Computed values

r2SCAN gives Ba2SrHf3O9 in Pmm2 (remark: doubtful) a calculated band gap of 4.23 eV.
Experiment gives CsH (Fm-3m) a band gap of 4.4 eV (at zero pressure). LDA predicts that rock salt CsH has a calculated band gap of 1.75 eV.
Experimentally, GaP (P63mc) has a band gap of 2.19 eV (nanostructure, film, 10 K, photoluminescence excitation). MS2 gives wurtzite GaP in P63mc a calculated band gap of 1.78 eV.
In the lab, Mg0.25Zn0.75O (alloy, wurtzite, P63mc) shows a band gap of 3.8 eV (film, 300 K, optical absorption). HSE06@PBE predicts that trigonal ordered Mg0.25Zn0.75O in P3m1 (ε_[1-100] = +1.6%, uniaxial) has a calculated band gap of 3.05 eV.
In experiments on SnS1.25Se0.75 (alloy, P-3m1), the optical gap is 1.71 eV (300 K, piezoreflectance). r²SCAN+rVV10 gives monoclinic ordered SnS1.25Se0.75 in Cm a calculated band gap of 0.90 eV.
WC gives trigonal Sn2PdAu in P-31m a calculated band gap of 0.00 eV.
B3LYP predicts that monoclinic SbBN2 in C2/m ((100)-plane biaxial strain: +2.4%) has a calculated band gap of 1.21 eV.
PBEsol predicts that HfZrTi2O8 in C222 (+1% biaxial strain in the (100) plane) has a calculated band gap of 2.26 eV.
When La2Ti2O7 (P21) is measured, the optical gap is 4.0 eV. HSE06 predicts that pyrochlore La2Ti2O7 in Fd-3m has a calculated band gap of 4.32 eV.
revPBE predicts that orthorhombic CoIrRuW in Pmmm (ε_[100] = +0.75%, uniaxial) has a calculated band gap of 0.00 eV.
As measured, ScYO3 (amorphous) has a band gap of 6.0 eV (film). B3PW91 gives ScYO3 in P3m1 (at 10 GPa) a calculated band gap of 5.77 eV.
PW91 gives CoNi3Si8 in Cmmm (+2% uniaxial strain along [001]) a calculated band gap of 0.00 eV.
HSE06 gives trigonal AlTlPAs in P3m1 a calculated band gap of 0.21 eV.
RPBE gives a freestanding sheet of VHfS4 (under an in-plane biaxial strain of +2%) a calculated band gap of 0.00 eV.
LDA gives monoclinic PtTi6ZrSi8 in Pm (7.5 GPa) a calculated band gap of 0.00 eV.
r2SCAN gives trigonal Na2SO in P31m a calculated band gap of 1.49 eV.
Experimentally, AlP (F-43m) has a band gap of 2.45 eV (300 K). GW (G0W0 from PBE) predicts that wurtzite AlP in P63mc has a calculated band gap of 2.81 eV.
PBE+D3(BJ)-ATM gives a freestanding sheet of Au2SO4 a calculated band gap of 1.70 eV.
HSE06@PBE gives orthorhombic Zr2PbBaO6 in Pmm2 a calculated band gap of 4.90 eV.
PBE0@PBE gives monoclinic Mo4S5SeTe2 in Cm ((100)-plane biaxial strain: +0.75%) a calculated band gap of 1.68 eV.
PBEsol predicts that monoclinic Ga2InAl5Sb2As6 in Pm (ε_[010] = -2%, uniaxial) has a calculated band gap of 0.52 eV.
PBEsol predicts that monoclinic Sn3GeSi3 in Cm (+2.25% shear, axes [001] and [010]) has a calculated band gap of 0.00 eV.
GLLB-SC gives monoclinic NaN3 a calculated band gap of 6.38 eV.
HSE06@PBE gives trigonal ordered SnS1.5Se0.5 in P3m1 a calculated band gap of 1.24 eV.
HSE06@PBE gives Cd2SeS in Pmn21 (+1% biaxial strain in the (001) plane) a calculated band gap of 1.46 eV.
RPBE gives rhombohedral NiCo3Si4 in R3 (6 GPa) a calculated band gap of 0.00 eV.
HSE06 gives tetragonal Ge2ZrTiO6 in P4mm a calculated band gap of 2.34 eV.
r2SCAN gives tetragonal PbCdS2 in P-4m2 a calculated band gap of 1.41 eV.
r2SCAN gives orthorhombic YNa2Te2F in Cmmm a calculated band gap of 1.26 eV.
When WMoS2Se2 (alloy, P63/mmc) is measured, the optical gap is 1.74 eV (nanostructure, UV-Vis absorbance). HSE06@PBE gives WMoS2Se2 in Cm (+0.8% uniaxial strain along [010]) a calculated band gap of 1.20 eV.
r²SCANh gives SnZnSe2 in P-6m2 a calculated band gap of 0.90 eV.
PBE gives orthorhombic ordered Zr0.5Ti0.5H in Pmmm a calculated band gap of 0.00 eV.